Simulation summary

Within MS2, perovskite potassium nickel trifluoride (Pm-3m) is found to have a calculated minimum direct band gap of 3.40 eV. Experimentally, it has a band gap of 6.2 eV (cubic perovskite, approximate value).
Mn7SiO12 (I41/acd) was studied in r2SCANh, where its calculated minimum direct band gap equals 1.27 eV.
Within PBE0, tetragonal germanium dioxide is found to have a calculated minimum direct band gap of 4.55 eV. Measurements on GeO2 (P42/mnm) find a band gap of 4.68 eV (rutile, 10 K, optical absorption).
PbVO2(SeO3)F (Pbca) (on the r2SCAN structure) was studied in B3LYP, where its calculated minimum direct band gap equals 4.38 eV.
monazite lanthanum phosphate was studied in HSEsol, where its calculated minimum direct band gap equals 7.69 eV. Measurements on it find a band gap of 8.7 eV.
alpha-bismuth niobate was studied in B3LYP, where its calculated minimum direct band gap equals 4.87 eV. As measured, BiNbO4 (P-1) has a band gap of 3.36 eV (powder, diffuse reflectance).
Within DD-RSH-CAM, magnesium oxide (on the r2SCAN structure) is found to have a calculated minimum direct band gap of 8.57 eV. When MgO (Fm-3m) is measured, the band gap is 7.8 eV (direct).
bismuth oxyselenide (I4/mmm) (on the r2SCAN structure) was studied in G0W0 from r2SCAN, where its calculated minimum direct band gap equals 2.12 eV.